Calculated properties

Crystal & Space group & Theory & Result & expt. \\
\hline
FeNi3Al2 & P-3m1 & r²SCAN & magnetization M 0.0 Bohr magnetons per atom & - \\
Zr$_2$Ir & No. 140 & r²SCAN & calculated band gap 0.0 eV & band gap = 0 eV (a metal, no gap) \\